According to PET-OMAD-S (machine-learned potential), HfTi2Ge2 (space group P4/mbm) has a softest optical mode frequency at q = 0 (negative if unstable) of 80.18 cm⁻¹.
At the PET-OMat-S (machine-learned potential) level, a neutral Te vacancy (site 2 of 8) in W2TiMoTe8 (space group P3m1) (36-atom cell, from the pure elements) (remark: doubtful: it includes the strain energy of another functional's geometry) shows a ΔE_f of 2.09 eV.
At the MS-PBEl level, a (110) slab of Y4NbN5 (space group I4) (15.8 Å thin film) (remark: doubtful: it includes the strain energy of another functional's geometry) shows a specific surface energy of 1.63 J/m^2.
According to SG4, Cs2MgFeH6 (space group P-3m1) has an ε(0) of 9.1.
According to r²SCAN+D3(BJ), Mg5VO6 (space group C2/m) has a maximum local spin moment of 2.372 μB.
At the r²SCAN+SOC level, a (010) slab of HfPt3Pd4 (space group Immm) (4.0 Å thin film) (remark: doubtful) shows a near-Fermi-level density of states (DOS, window half-width ≈ 0.2 eV) of 0.831 states/eV per atom.
At the HSEsol level, Sb-site Bi (next to 2 Sb and 4 Sn) in SnSb3 (space group Pmm2) (1/24 substitution) (remark: doubtful: the cells may differ in a second way, such as a distortion that only some of them made, so their differences needn't come from the stated change) shows a near-Fermi-level density of states (DOS, window half-width ≈ 0.4 eV) of 0.404 states/eV per atom.
At the DD-RSH-CAM level, MgCdTi2N4 (space group Pc) shows a calculated energy band gap of 3.74 eV.
At the SG4 level, the (100) surface of Cu2CdGeS4 (space group I-42m) (5.5 Å film) (remark: doubtful: it includes the strain energy of another functional's geometry) shows a specific surface energy of 0.72 J/m^2.
According to DFT (PBEsol), a (11-20) slab of SrPd2Al (space group R-3m) (8.7 Å thin film) has a specific surface energy of 1.14 J/m^2.
At the DFT (PBEsol) level, a (100) slab of YHfNi (space group P4/nmm) (13.3 Å thin film) shows a near-Fermi-level density of states (DOS, window half-width ≈ 0.2 eV) of 1.074 states/eV per atom.
According to HSE06 hybrid DFT, neutral P on the Na site in Na2TlPS4 (space group I-42m) (32-atom supercell, referenced to the pure elements) (remark: doubtful: it includes the strain energy of another functional's geometry) has a ΔE_f of 4.66 eV.
According to r2SCAN meta-GGA, Ti-site Hf in ZrTiSe3Te (space group P3m1) (1/4 substitution) (remark: doubtful: it includes the strain energy of another functional's geometry) has a substitution energy E_sub of -0.55 eV.
According to TASK, a two-dimensional crystal of At2Br (space group C2) (N = 3 layers) has a calculated energy band gap of 1.33 eV.
At the HSE06 hybrid DFT level, a thin (10-10)-oriented layer of dihafnium silicide (approximately 12 Å thick) shows a vacuum work function of 3.89 eV.
At the HSE06 hybrid DFT level, Se-site Br (next to 4 Zn) in HgZn2SSe2 (space group Imm2) (1/10 substitution) shows a calculated max. energy gap near E_F of 1.279 eV and a calculated HOMO-LUMO gap of 0.000 eV.
According to r²SCAN+D3(BJ), MoVS2Se2 (space group P-6m2) has a near-Fermi-level density of states (DOS, window half-width ≈ 0.4 eV) of 0.302 states/eV per atom, a spin polarisation in the vicinity of the Fermi level of -25.36 % and a maximum local spin moment of 1.040 μB.
At the HSE06 hybrid DFT level, Ta-site Au (12-fold site) in Ta3B2 (space group P4/mbm) (1/18 substitution) shows a substitution energy E_sub of 1.93 eV.
According to HSE06 hybrid DFT, Mo-site W (8-fold site) in a sheet of MoSTe (1/12 substitution) has a calculated max. energy gap near E_F of 1.648 eV and a calculated HOMO-LUMO gap of 1.648 eV.
At the DFT (PBEsol) level, a neutral Mn-on-Co antisite (site 4 of 5) in Mn2FeCo5B4 (space group Cm) (36-atom cell) shows a mean radial displacement of the defect's first coordination shell (positive outward) of -0.004 Å and a maximum atomic displacement in the host lattice of 0.055 Å.
At the HSE03 level, GeSb2Se4 (space group R3m) shows a calculated smallest valence-to-conduction band gap at the same k-point of 0.318 eV.
At the DFT-LDA level, Si substituting for Sn in ScZr3Sn2 (space group P-4m2) (1 in 8) (remark: doubtful: it includes the strain energy of another functional's geometry) shows a substitution energy E_sub of -0.48 eV.
At the r2SCAN meta-GGA level, a (10-10) slab of Sc3RhIn3Sn2 (space group P-62m) (6.3 Å thin film) shows an average distance from each atom to its closest neighbor of 2.784 Å, a film thickness measured between the outermost atomic centers of 4.727 Å and a closest atom–atom distance of 2.636 Å.
According to DFT-LDA, anti-CdCl2-type cesium oxide (space group R-3m) has a cell volume per atom of 29.8 Å³/atom. In experiments on it, the volume is 33.10 Å³/atom (diffraction).